DFT results

Compound	Symmetry	Case	Functional	Result	observed
Li2InGa2	R-3m, #166	wavelength: 250, thickness: 10	DFT-PBE	plasma energy (minimum over polarisation directions) 5.37 eV; reflectance R at λ = 250 nm 80 %; plasmonic FOM (−Re ε/Im ε) at 250 nm 2.92; CIELAB L* 89; a* (redness/greenness) -1; CIE 1976 colour parameter b* 1	-
double perovskite La2MgZrO6	-	-	DFT-r2SCAN	high-frequency dielectric constant ε∞ (r2SCAN) 4.46	-
NbO2I	Pnma	-	a symmetry test for polarity (on r2SCAN+rVV10's structure)	ideal polarisation reversal field 0.0 MV/cm	-
NaMgCl3	Pnma	element: Na	a learned potential, harmonic, on a structure that the potential relaxed and DFT didn't	lowest zone-center optical phonon frequency (MLIP, imaginary shown as negative) 55 cm^-1; ω_max(Γ) (MLIP, no LO-TO splitting) 314 cm^-1; lowest vibrational wavenumber among modes that double the unit cell (machine-learned force field, negative when imaginary) 42 cm^-1; most negative phonon frequency (MLIP, 0 if no imaginary modes) 0 cm^-1; phonon ω_max (MLIP) 369 cm^-1; average phonon frequency from a machine-learning interatomic potential 173 cm^-1	-
BaGe3Se6	P1	element: Ba	PET-MAD, harmonic (on a structure that the potential relaxed and DFT didn't)	lowest zone-center optical phonon frequency (MLIP, imaginary shown as negative) 35 cm^-1; ω_max(Γ) (MLIP, no LO-TO splitting) 309 cm^-1; lowest vibrational wavenumber among modes that double the unit cell (machine-learned force field, negative when imaginary) 11 cm^-1; most negative phonon frequency (MLIP, 0 if no imaginary modes) 0 cm^-1; phonon ω_max (MLIP) 317 cm^-1; average phonon frequency from a machine-learning interatomic potential 136 cm^-1	-
HgTaWS4	Amm2	-	HSE06 with spin-orbit coupling	HSE06 spin-splitting energy ΔE at the CBM 43 meV; HSE06 band gap including spin-orbit coupling 0.10 eV; HSE06 spin-splitting energy ΔE at the VBM 412 meV; Eg^dir − Eg (HSE06+SOC) 0.18 eV; valley splitting at the valence band maximum (HSE06) 412 meV	-
Rb3KTe4	P-6m2, #187	-	DFT-HSE06	calculated electronic band gap 1.10 eV	-
KNaP2O6	P1, #1	-	r2SCAN+rVV10	calculated electronic band gap 5.79 eV	-
AgZn2GaTe4	P-42m, #111	-	r2SCAN+rVV10, averaged at 300 K	⟨mh*⟩ 0.47 m_0	-
CsLaGeTe4	P21, #4	-	DFT-r2SCAN	mean atomic volume 40.6 A^3/atom	-
Tl2BaF4	I4/mmm, #139	-	an optimally tuned hybrid (PBE-based, with a spin-orbit correction)	calculated lowest direct band gap minus fundamental band gap from the optimally tuned hybrid 0.51 eV	-
BaSrZn2O4	Amm2, #38	-	DFT-r2SCAN	formation enthalpy -2.28 eV/atom	-
Ag2AlIO6	R3, #146	-	DFT-r2SCAN	highest Γ-point phonon frequency without LO–TO splitting 680 cm^-1; frequency of the most intense IR-active mode 533 cm^-1; strength of the most intense infrared absorption line normalised to the summed strength of all lines 46 %; IIR of the most intense line 2531 km/mol per formula unit; volume-normalised total infrared band strength 43.35 km/mol per Å³	-
BaP2O5F2	C2, #5	-	DFT-r2SCAN	clamped-ion dielectric permittivity ε(∞) 2.47; minimum optical phonon frequency at q = 0 40 cm^-1; highest Γ-point phonon frequency including LO–TO splitting 1327 cm^-1	-
ScMoC2	Cmcm, #63	-	DFT-r2SCAN	formation enthalpy -0.50 eV/atom	-
Ba3TiS5	Pnma, #62	-	r2SCAN+rVV10	formation enthalpy -2.21 eV/atom	-
LuPt2Si	Pnma, #62	-	DFT-r2SCAN	vF (rms) 4.29 10⁵ m/s	-
B1 niobium monocarbide	-	-	phonons alone in PBEsol, at 300 K	electron mean free path λ (300 K) 4.2 nm	-
KPtAuO4	Pnma, #62	-	DFT-r2SCAN	formation enthalpy -0.76 eV/atom	-
strontium metaniobate (SrNb2O6)	Pmc21, #26	-	DFT-r2SCAN	calculated smallest direct band-gap energy Eg,dir 2.48 eV	SrNb2O6 (P21/c): band gap = 4.18 eV (powder, UV-vis diffuse reflectance absorption edge)
In2Sn17	C2, #5	-	an independent-particle absorption spectrum (r2SCAN+rVV10, shifted to HSE06's gap)	birefringence at 589 nm 0.267; index of refraction at 589 nm 4.45; calculated absorption onset relative to the band gap 0.37 eV	-
LuTeCl	Cmcm, #63	-	DFT-r2SCAN	effective mass of electrons 0.70 m_0	-
aluminum antimonate (AlSbO4)	P2/c, #13	-	DFT-HSE06	formation enthalpy -2.13 eV/atom	-
Y3Al2	P4/mbm, #127	-	DFT-PBEsol	net magnetization 0.00 μB per atom	-